Computed values

Formula	Space group	Case	Method	Remark	Result	measured
Cd2TlPN4	Pmn21	-	PBEsol	-	volume per atom 13.7 Å³/atom	-
trigonal Ca2TeCl2	P-3m1	-	LDA	-	ΔHf -2.44 eV/atom	-
tetragonal BaMg2Cu2	I4/mmm	+0.75% uniaxial strain along [001]	r2SCAN	-	volume per atom 23.6 Å³/atom	-
tetragonal RbCl2F	P4/mmm	-	DD-r²SCANH	-	calculated direct band gap 5.892 eV	-
tetragonal InBN2	I-42d	-	PBEsol	doubtful: two programs disagree under PBEsol	hole effective mass (harmonic mean over directions) 0.489 m0	-
LuSbO4	I41/a	-	AM05	doubtful: it includes the strain energy of another functional's geometry	ΔHf -2.21 eV/atom	-
tetragonal NiSi2	P4/mmm	-	WC	-	volume per atom 13.1 Å³/atom	NiSi2 (Fm-3m): volume 13.17 Å³/atom (diffraction)
NiPd3Si8	Pm-3m	-	OFR2	-	ΔHf -0.21 eV/atom	-
monoclinic Pb2HgSn3S6	C2/m	-	HSE06	doubtful	hole effective mass (harmonic mean over directions) 0.719 m0	-
Heusler MnPd2In	-	-1.5% biaxial strain in the (001) plane	MACE-MPA-0 (machine-learned potential)	-	volume per atom 16.5 Å³/atom	-
CdPbF6	R-3	-	OFR2	-	volume per atom 15.1 Å³/atom	-
tetragonal Ga2AlN3	I-4m2	-	mBEEF	-	volume per atom 11.0 Å³/atom	-